Calculated properties

| formula | symmetry | case | theory | remark | result | experiment |
|---|---|---|---|---|---|---|
| Nb | - | - | DFT-LDA | - | V/N 17.0 Å³/atom | volume 18.56 Å³/atom (diffraction) |
| Cd3S2Se | P-3m1, no. 164 | +1% biaxial strain in the (10-10) plane | PBEsol+SOC | - | Fermi-level density of states 0.097 states/eV per atom | - |
| TiN | - | -4.5% biaxial strain in the (001) plane, other dimensions held | MEAM (force field) | - | softest optical mode frequency at q = 0 (negative if unstable) 373.2 cm^-1 | - |
| Ni | Im-3m, no. 229 | at 4.5 GPa | DFT-LDA | - | V/N 10.0 Å³/atom | Ni (Fm-3m) at ambient pressure: volume 10.94 Å³/atom (293 K, diffraction) |
| KHgCl3 | Pm-3m, no. 221 | at 2 GPa | DFT-LDA | - | density of electronic states g(E) within roughly 0.2 eV on either side of the Fermi level 0.082 states/eV per atom | - |
| monoclinic HfO2 | - | at 9 GPa | GGA-PBE | doubtful | orientationally averaged effective hole mass (harmonic average) 1.399 m_e | - |
| In3GaSe3S | P3m1, no. 156 | +3% biaxial strain in the (0001) plane | PET-MAD-S 1.6+D3(BJ) (machine-learned potential) | - | softest optical mode frequency at q = 0 (negative if unstable) 20.92 cm^-1 | - |
| MoP | P-6m2 | +3.6% uniaxial strain along [11-20], other dimensions held | GGA-PBE | - | avg. NN distance rNN 2.474 Å; shortest P–X distance (X in the first shell) 2.474 Å; maximum first-shell bond length around phosphorus 2.493 Å | - |
| Al2B3N3P2 | Cm, no. 8 | at 20 GPa | r²SCAN | - | a-axis lattice constant 9.464 Å; b lattice parameter 2.969 Å; cell parameter along the c axis 7.355 Å; density 3.413 g cm⁻³; avg. NN distance rNN 1.671 Å; shortest Al–X distance (X in the first shell) 1.829 Å | - |
| MgZn4O5 | Cm | - | HSE06@PBE | - | theoretical Eg (direct) 2.783 eV | Zn0.8Mg0.2O (alloy, Fm-3m): smallest direct gap 4.73 eV (film, abstract says band gap) |
| Sc2AlN3 | P-3m1 | -0.8% uniaxial strain along [0001] | CHGNet 0.3.0+D3(BJ) (machine-learned potential) | - | softest optical mode frequency at q = 0 (negative if unstable) 133.5 cm^-1 | - |
| Pb2RuTaO6 | P4/mmm | +1% uniaxial strain along [001] | GGA-PBEsol | - | V/N 12.8 Å³/atom | - |
| wurtzite SiC | - | -2.25% uniaxial strain along [11-20], other dimensions held | GGA-PBEsol | - | theoretical Eg (direct) 3.930 eV | unstrained SiC (3C, F-43m): smallest direct gap 6.0 eV (298 K) |
| CuPt-ordered AlGaAs2 | - | - | GFN1-xTB (tight binding) | - | V/N 22.8 Å³/atom | - |
| CoNi2Cu2 | R-3m, no. 166 | - | EAM (force field) | without LO-TO splitting | highest-frequency Γ mode without LO–TO splitting 298 cm^-1 | - |
| TaMnCoAl | F-43m, no. 216 | - | MACE-MPA-0 (machine-learned potential) | - | V/N 13.1 Å³/atom | - |
| MoSSe | P-6m2, no. 187 | -1% uniaxial strain along [11-20] | PBE+D3(BJ) | doubtful | effective mass of electrons 0.67 m_e | - |
| Mg6LaPd | Amm2, no. 38 | at 1.5 GPa | GGA-PBE | - | V/N 23.0 Å³/atom | - |
| GeSi6C7 | R3m, no. 160 | on the lattice of SnSi6C7 | GFN1-xTB (tight binding) | - | effective mass of electrons 0.53 m_e | - |
| Pb2ZrSnSe6 | Cm, no. 8 | +1.5% shear strain between [100] and [010] | r²SCAN | - | avg. NN distance rNN 2.595 Å; shortest Sn–X distance (X in the first shell) 2.479 Å; maximum first-shell bond length around tin 2.632 Å | - |
| CGe4Si7 | Cm, no. 8 | - | SevenNet-0 (machine-learned potential) | - | softest optical mode frequency at q = 0 (negative if unstable) 59.20 cm^-1 | - |
| wolframite-type MgWO4 | - | +1.6% biaxial strain in the (100) plane | AM05 | - | V/N 11.3 Å³/atom | unstrained MgWO4 (P2/c): volume 11.00 Å³/atom (diffraction) |
| W2Se3Te | Pmn2_1, no. 31 | - | PBE+D3(BJ) | doubtful | effective mass of electrons 0.42 m_e | - |
| MoReSe4 | P-6m2, no. 187 | - | rVV10 | - | ΔEf -0.30 eV per atom | - |
| Sn2S3Se | - | 2D form, on the lattice of Mo2S3Se | AM05 | doubtful | work function φ 5.27 eV | - |
| InScO3 | P6_3/mmc, no. 194 | - | SevenNet-0 (machine-learned potential) | - | V/N 13.2 Å³/atom | - |
| rhombohedral AgBiSe2 | - | -1.5% uniaxial strain along [0001] | SCAN | - | theoretical Eg (direct) 0.946 eV | - |
| PdPb2 | I4/mcm | - | r²SCAN | - | V/N 23.7 Å³/atom | volume 22.95 Å³/atom (diffraction) |
| CsKMgSe2 | P-4m2, no. 115 | - | GGA-PBEsol | - | V/N 33.5 Å³/atom | - |
| In5GaAl2N8 | Cm, no. 8 | -3.6% biaxial strain in the (001) plane | HSE06@PBE | - | theoretical Eg (direct) 1.590 eV | - |
| Ti2NbCo8Cu | Pmm2, no. 25 | - | MACE-MPA-0 (machine-learned potential) | - | ΔEf -0.17 eV per atom | - |
| Sr2OF2 | Cmmm, no. 65 | - | HSE06@PBE | - | theoretical VBM–CBM gap 4.48 eV | - |